Within rev-vdW-DF2, Al2 Ge1 O6 Zn1 in P-6m2 (under an applied pressure of 4.5 GPa) is found to have an average volume per atom of 10.2 A^3/atom. intermetallic Fe2PtPd in P4/mmm (AFM stacking of FM (100) layers) was studied in PW91, where its magnetic moment per atom equals 0.00 μB per atom. Within PET-OMat-S (machine-learned potential), MgCd3Zn2S6 (magnesium cadmium zinc sulfide) in P3m1 (uniaxially strained by +0.75% along [1-100]) is found to have a strain energy of 0.249 meV atom⁻¹ and a σ (uniaxial, tension positive) of 0.445 GPa. ordered Cd0.5Zn0.5O in R3m (-1% (11-20) biaxial strain) was studied in PBE+D4, where its average volume per atom equals 14.2 A^3/atom. A two-dimensional crystal of lead dichloride was studied in GGA-PBE, where its electron band mass equals 0.45 m_0. ordered Ba0.5Sr0.5HfO3 in P4/mmm was studied in WC, where its calculated band gap E_g equals 3.57 eV. NbTi3Si3Ge in Pm was studied in GGA-PBEsol, where its N(E) within ~0.2 eV of E_F equals 0.595 states/eV per atom. Within r2SCAN meta-GGA, tetragonal WSi2 in I4/mmm (-2.25% biaxial strain in the (100) plane) is found to have a N(E) within ~0.2 eV of E_F of 0.079 states/eV per atom, a strain energy of 24.83 meV atom⁻¹ and an avg. in-plane stress (+ = tension) of -13.51 GPa. Within GGA-PBEsol, rutile VO2 in P42/mnm (remark: doubtful) is found to have a formation energy per atom of -2.47 eV/atom. When VO2 (P42/mnm) is measured, the formation enthalpy is -713 kJ/mol (tetragonal). CrNiAs (chromium nickel arsenide) in P-62m was studied in GGA-PBEsol, where its magnetic moment per atom equals 0.94 μB per atom. When it is measured, the net moment is 0.37 μB/atom (at 4.2 K, from magnetisation, by an Arrott plot, on a polycrystal). Within GGA-PBE, intermetallic TaTi2Co8Ni in Pmm2 is found to have a density of 9.425 g/cm³, a mean nearest-neighbour distance of 2.542 Å, a unit cell dimension a of 3.614 Å, a b of 3.633 Å, a unit-cell parameter c of 10.82 Å and an average distance from the Ti site to its 12 nearest neighbors of 2.550 Å. intermetallic Ni2InSn in P4mm (under an applied pressure of 4 GPa) was studied in DFT-LDA, where its N(E) within ~0.2 eV of E_F equals 0.382 states/eV per atom and its avg. Fermi velocity v_F equals 6.086 10⁵ m/s. SrAgMnAs2 (strontium silver manganese arsenide) in I-4m2 was studied in PET-OMat-S (machine-learned potential), where its formation energy per atom equals -0.48 eV/atom. AgAl2S4 in I4/mmm (on the lattice of AgIn2S4) was studied in GGA-PBE, where its N(E) within ~0.2 eV of E_F equals 0.615 states/eV per atom. Within rev-vdW-DF2, MoTaS4 in P-6m2 is found to have an average volume per atom of 18.6 A^3/atom. ordered Ta0.5Nb0.5Sb in Imm2 was studied in GGA-PBEsol, where its average volume per atom equals 20.6 A^3/atom.